BaSmFe$_{2}$O$_{5}$ (No. 123) by r2SCAN meta-GGA => atomic volume 13.0 Å³ per atom
KCu$_{8}$Se$_{8}$ (No. 164) by r2SCAN+rVV10, from the optical spectrum => intraband plasma frequency 3.06 eV
YCu3Al2 (Cmmm) by r2SCAN meta-GGA => 300 K resistivity of 8-nm-wide square nanowires calculated with the r²SCAN functional 20.2 micro-ohm cm
YZnAsO (P4/nmm) by HSE06 hybrid DFT => magnetic moment 0.00 Bohr magnetons per atom
NaPb$_{2}$SbS$_{4}$ (No. 8) by r2SCAN meta-GGA => enthalpy of formation -0.69 eV/atom
Tl$_{2}$InGaTe$_{4}$ (No. 121) by HSE06 hybrid DFT => calculated minimum vertical gap between the valence and conduction bands 1.02 eV; vs experiment: Tl2InGaTe4 (alloy, I4/mcm): band gap 0.88 eV (photocurrent spectrum)
LiPHF$_{5}$ (No. 1), gap: HSE06, wavelength: 157, thickness: 500 by r2SCAN with independent particles and HSE06's gap, at long wavelengths => static refractive index in the independent-particle approximation 1.39, static birefringence Δn (IPA) 0.010
Na$_{2}$Sr(CO$_{3}$)$_{2}$ (No. 146) by r2SCAN meta-GGA (remark: without LO-TO splitting) => top zone-centre optical mode 1462 cm⁻¹
aurous sulfate (Au$_{2}$SO$_{4}$) (No. 68) by HSE06 hybrid DFT => calculated minimum vertical gap between the valence and conduction bands 2.43 eV
Na$_{3}$RhSi (No. 187) by r2SCAN meta-GGA => average C$_{abs}$/V of a small sphere in water (λ = 700–1350 nm) 7.8 μm² per μm³, average C$_{abs}$/V of a small sphere in water (λ = 400–700 nm) 52.8 μm² per μm³
ScCN2H(CN2) (Cm) by r2SCAN meta-GGA => ε$_{s}$ 9.4
BaIn$_{6}$Ge$_{2}$ (No. 123) by r2SCAN meta-GGA => magnetic moment 0.00 Bohr magnetons per atom
KPd$_{2}$H$_{4}$ (No. 139) by r2SCAN+rVV10 => calculated E$_{gap}$ 0.00 eV
K$_{2}$SiP$_{2}$ (No. 72) by r2SCAN+rVV10 => magnetic moment 0.00 Bohr magnetons per atom
LiReCo3P12 (R-3) by r2SCAN meta-GGA => atomic volume 14.2 Å³ per atom
potassium iodide (KI) (No. 221) by vdW-DF3-opt2 => crystallographic density D$_{x}$ 3.67 g/cc, energy above the lowest-energy combination of other phases 41 meV atom⁻¹; vs experiment: KI (B1, Fm-3m): density 3.13 g/cm³
Cd$_{2}$SbI (No. 33) by r2SCAN meta-GGA => high-frequency dielectric constant ε$_{∞}$ (r2SCAN) 7.22
Sr$_{2}$YN$_{2}$ (No. 164) by DFT (PBEsol) => crystallographic density D$_{x}$ 4.46 g/cc, electronic DOS g(E$_{F}$) 0.17 per eV per atom
Cu$_{2}$ZnI$_{4}$ (No. 121) by r2SCAN+rVV10 => crystallographic density D$_{x}$ 5.48 g/cc, energy above the lowest-energy combination of other phases 12 meV atom⁻¹, E$_{coh}$ per atom 2.64 eV/atom
Li2TlGe (Fm-3m) by r2SCAN meta-GGA => flat-surface solar absorptance 15 %, −ε$_{1}$/ε$_{2}$ at 633 nm 2.26, reflectance at 633 nm 87 %, luminous transmittance in daylight (10 nm film) 24 %, reflectance difference between polarizations at 633 nm 0 points, intermediate-to-maximum principal plasma frequency ratio 1
LuAuO2 (R-3m) by r2SCAN meta-GGA => hole effective mass in the heaviest direction 2.39 m_0, separation ΔE between the top valence band and the next lower band at the hole band edge 0.84 eV, minimum energy separation to the next conduction band for states near the CBM 2.86 eV, minimum splitting between the top two valence bands near the VBM 0.74 eV
LiBeSb (No. 160) by HSE06 hybrid DFT => calculated minimum vertical gap between the valence and conduction bands 1.97 eV
K$_{2}$PtSb$_{2}$ (No. 63) by r2SCAN+rVV10 (remark: the magnetic order is undecided) => magnetic moment 0.06 Bohr magnetons per atom
cesium fluoborate (CsBF$_{4}$) (No. 125) by r2SCAN meta-GGA => crystallographic density D$_{x}$ 3.42 g/cc, energy above the lowest-energy combination of other phases 26 meV atom⁻¹, E$_{coh}$ per atom 4.97 eV/atom; vs experiment: CsBF4 (barite type, Pnma): density 3.305 g/cm³